crystal, symmetry, case, theory, result, observed
hafnium titanium tantalum nitride HfTi2TaN4, P3m1, "zirconium dopant on a tantalum site (site 1 of 2), 16.7% Zr substitution", DFT (r2SCAN), length of lattice vector a 3.007 angstrom; c-axis length 21.21 angstrom; average nearest-neighbor distance at the 6-coordinate dopant site 2.243 angstrom; atomic volume change ΔΩ/Ω0 0.629 %, -
molybdenum nickel boride Mo3NiB3, Cmcm, -, DFT (r2SCAN), length of lattice vector a 3.178 angstrom; lattice parameter b 8.409 angstrom; c-axis length 10.73 angstrom, -
titanium oxide Ti5O9, P-1, "magnesium dopant on a titanium site (site 1 of 6), on 1 of 10 sublattice sites", DFT (r2SCAN), length of lattice vector a 5.566 angstrom; lattice parameter b 7.114 angstrom; c-axis length 8.444 angstrom; average nearest-neighbor distance at the 6-coordinate dopant site 2.071 angstrom; atomic volume change ΔΩ/Ω0 -0.576 %, -
Sr3In11 intermetallic, C2/m, "lanthanum dopant on a strontium site (12-fold site), on 1 of 6 sublattice sites", DFT-PBEsol, length of lattice vector a 12.28 angstrom; lattice parameter b 14.07 angstrom; c-axis length 4.802 angstrom; average nearest-neighbor distance at the 12-coordinate dopant site 3.607 angstrom; atomic volume change ΔΩ/Ω0 -1.083 %, -
MgMn6Sn6 intermetallic, P6/mmm, -, DFT-PBEsol, length of lattice vector a 5.362 angstrom; c-axis length 8.792 angstrom, "a = 5.52, c = 9.043 Å (powder XRD)"
copper titanium telluride Cu4TiTe4, I-42m, "phosphorus dopant on a tellurium site, on 1 of 16 sublattice sites", DFT (r2SCAN), length of lattice vector a 5.910 angstrom; c-axis length 12.01 angstrom; average nearest-neighbor distance at the 5-coordinate dopant site 2.304 angstrom; atomic volume change ΔΩ/Ω0 -1.909 %, -
yttrium copper nickel germanide Y2CuNi3Ge4, P-4m2, "arsenic dopant on a germanium site (site 2 of 3), on 1 of 12 sublattice sites", DFT (r2SCAN), length of lattice vector a 4.076 angstrom; c-axis length 9.620 angstrom; average nearest-neighbor distance at the 4-coordinate dopant site 2.336 angstrom; atomic volume change ΔΩ/Ω0 0.207 %, -
stannite Cu2ZnGeSe4, I-42m, "Sn substituting for Cu, 1 in 8", DFT (r2SCAN), length of lattice vector a 5.655 angstrom; c-axis length 11.45 angstrom; average nearest-neighbor distance at the 4-coordinate dopant site 2.810 angstrom; atomic volume change ΔΩ/Ω0 5.174 %, -